Simulation summary

r²SCAN+D4 predicts that a Ga(Zn) center (site 2 of 3) in ZnCdSSe (Pmm2) (substitution level 1/6) has a calculated maximum gap around the Fermi energy of 1.224 eV and a calculated HOMO-LUMO energy gap ΔEHL of 0.000 eV. In the lab, Cd0.5Zn0.5S0.5Se0.5 (wurtzite, P63mc) shows a band gap of 2.45 eV (film, 300 K, optical transmission).
HSE06 gives a Ti(i)^{0} center in Sn2Ti6O (Fm-3m) (simulation box of 36 atoms) a DOS within ~0.4 eV of EF of 0.645 states/eV per atom.
PBEsol predicts that a Zr(Ti) center in Ti2O3 (titanium sesquioxide) (Immm) (25% Zr-doped) has a DOS within ~0.4 eV of EF of 0.481 states/eV per atom.
HSE06 gives a Re(Nb) center in ilmenite LN (substitution level 1/8) (remark: doubtful: it includes the strain energy of another functional's geometry) a substitution energy E_sub of 5.88 eV.
HSE06 predicts that a (11-20)-oriented surface of SiSn (P63mc) (H-capped slab of thickness 8.4 Å) has a calculated lowest direct bandgap of 2.404 eV.
PBEsol predicts that AgVTiZr3 (I4/mmm) (remark: doubtful) has a calculated density of 7.060 g/cm³, an average nearest-neighbor distance of 2.888 Å, a unit-cell parameter a of 4.574 Å, a c of 21.60 Å, an average nearest-neighbor distance around Ti (CN = 12) of 2.993 Å and an average nearest-neighbor distance around V (CN = 12) of 2.993 Å.
GW (G₀W₀@r²SCAN) gives a (010)-oriented surface of SnSrS2 (P21/m) (6.2-Å-thick slab) a calculated lowest direct bandgap of 2.271 eV.
HSE06 predicts that InCo8 (I4/mmm) has a total magnetic moment per atom of 1.55 μB/atom.